Simulation summary

Formula, Symmetry, System, observed, Method, Remark, Result
C10H2CuF12O4, P-1, -, -, r2SCAN+D3(BJ), without LO-TO splitting, maximum zone-center phonon frequency (no LO-TO splitting) 3272 cm^-1
C8H10N14O4, P-1, -2% biaxial strain parallel to (001), -, PET-OMat-S+D3(BJ) (machine-learned potential), -, average of the two in-plane principal stresses (tension taken as positive) -0.628 GPa
Sc2Se3, Fddd, -, "a = 7.668, b = 10.846 Å (diffraction cell quoted from ICSD 651804, on the paper's own axes), density = 4.55 g/cm³ (Sc2S3 type, orthorhombic, 298 K)", HSE06, -, lattice parameter a 7.728 Å; length of lattice vector b 10.88 Å; c lattice constant 23.06 Å; calculated density 4.480 g/cc; ⟨d_NN⟩ 2.685 Å; minimum first-shell distance around Se 2.683 Å
HfTiVS6, P3m1, -, -, LDA, -, net magnetic moment μ 0.11 Bohr magnetons per atom